DFT-PBEsol predicts that InSc5N6 (C2/m) has an effective mass of electrons of 0.31 m₀.
DFT-PBE predicts that a (11-20)-oriented surface of MgSrSeTe (R3m) (film thickness 4.3 Å) has an ionization energy of 4.75 eV.
revPBE gives a (11-20)-oriented surface of ZnMg2S3 (P-3m1) (film thickness 9.1 Å) an ionization energy of 4.90 eV.
PET-OMAD-S+D3(BJ) (machine-learned potential) predicts that BiSbTe3 (R3m) has a formation enthalpy of -0.17 eV per atom.
AM05 predicts that Hg substituting for Tl in TlScS2 (P63/mmc) (1 in every 8 substituted) (remark: doubtful: it includes the strain energy of another functional's geometry) has a substitution energy E_sub of 1.17 eV.
revTPSS predicts that 3R-tungsten(IV) sulfide (R3m) has a hole effective mass (harmonic mean over directions) of 0.660 m₀. Experiment gives WS2 (single layer, P63/mmc) a hole mass of 0.4 m_e (monolayer, film, 110 K, ARPES).
DFT-HSE06 gives the (11-20) surface of In3GaN3As (P3m1) (5.4 Å film) a theoretical band gap of 0.64 eV.
DFT-PBE gives a (010)-oriented surface of PtCoFe2 (Immm) (film thickness 8.5 Å) an E_vac − EF of 5.05 eV.
DFT-HSE06 predicts that a neutral Ge antisite on the Zr site in Zr2GeSiO8 (P-4m2) (24-site supercell) has a theoretical largest energy gap near the Fermi level of 5.678 eV and a theoretical E_gap (HOMO-LUMO) of 5.678 eV.
PW91 predicts that Sn3Si5 (P-43m) (remark: doubtful: it includes the strain energy of another functional's geometry) has a formation enthalpy of 0.15 eV per atom.
RPBE gives YAlO3 (R-3c) (remark: doubtful: it includes the strain energy of another functional's geometry) a formation enthalpy of -3.10 eV per atom. Experiment gives YAlO3 (perovskite, Pnma) a formation enthalpy of -1813.4 kJ/mol (298 K).
DFT-r2SCAN predicts that the (11-20) surface of NbGeCSi (P3m1) (7.3 Å film) (remark: doubtful) has a near-Fermi-level density of states (DOS, window half-width ≈ 0.2 eV) of 0.331 states/eV per atom.
DFT-PBE gives SnSiGe2 (P3m1) a near-Fermi-level density of states (DOS, window half-width ≈ 0.4 eV) of 0.110 states/eV per atom.
DFT-PBEsol predicts that a (11-20)-oriented surface of CSi3 (R3m) (film thickness 6.8 Å) has an E_vac − EF of 4.81 eV.
DFT-PBE predicts that a (100)-oriented surface of FeMoP (Pnma) (film thickness 5.9 Å) (remark: doubtful) has a specific surface energy of 2.98 J/m2.
DFT-PBE gives the (11-20) surface of SnSi4C3Ge2 (R3m) (7.0 Å film) an E_vac − EF of 4.54 eV.
MACE-MPA-0 (machine-learned potential) gives CoZnAsBr (R3m) (remark: doubtful: it relaxed to a cell whose proportions differ from the given one's by over 8%) a formation enthalpy of -0.13 eV per atom.
DFT-PBEsol gives Al4Bi3LaO12 (Im-3m) a theoretical band gap of 2.41 eV.
SevenNet-l3i5+D3(BJ) (machine-learned potential) predicts that Bi2Sb2Se3Te3 (Cm) (remark: without LO-TO splitting) has a highest phonon wavenumber at q = 0 (without LO–TO splitting) of 166 cm⁻¹.
DFT-PBE gives a sheet of GeCrTe3 an ionization energy of 4.96 eV.
DFT-PBE predicts that AlIn2Cu3O6 (C2/m) has a volume of 12.8 Å3/atom.
PBE+D3(BJ) gives a two-dimensional (2D) nanosheet of PtSn2S4Se2 (C2/m) (2 ML) an ionization energy of 5.97 eV.
DFT-HSE06 predicts that a (11-20)-oriented surface of Zn4MgSSe4 (R3m) (film thickness 4.0 Å) has an ionization energy of 6.52 eV.
DFT-PBE gives ScInN2 (Pna21) a theoretical band gap of 2.08 eV.